DFT results

Formula  Symmetry  Case  Functional  Mean atomic volume [Å^3/atom]  lab value
hexagonal Al3Zr4  P6/mmm  -  DFT (r2SCAN)  19.7  -
monoclinic As2PSc6Se3  C2/m  -  r2SCAN+D3(BJ)  19.7  -
tetragonal ordered Zr0.5Ti0.5Ir3  P4/mmm  -  DFT (PBEsol)  14.7  -
monoclinic ordered Rb0.5Na0.5InBr2  P2/m  -  MACE-MPA-0 (machine-learned potential)  37.4  -
tetragonal ordered In0.4Ga0.2Al0.4P  I-4m2  -  PET-OMAD-S (machine-learned potential)  22.2  -
3R-tantalum(IV) sulfide  -  -1% biaxial strain in the (0001) plane  r2SCAN+D3(BJ)  19.1  unstrained TaS2 (Fmm2): volume 35.06 Å³/atom (diffraction)
monoclinic ordered Cd0.5Hg0.5Se0.75S0.25  C2  -  DFT (r2SCAN)  28.3  -
cubic cadmium telluride  -  +0.8% uniaxial strain along [110]  DFT (PBEsol)  34.3  unstrained CdTe (F-43m): volume 34.01 Å³/atom (diffraction)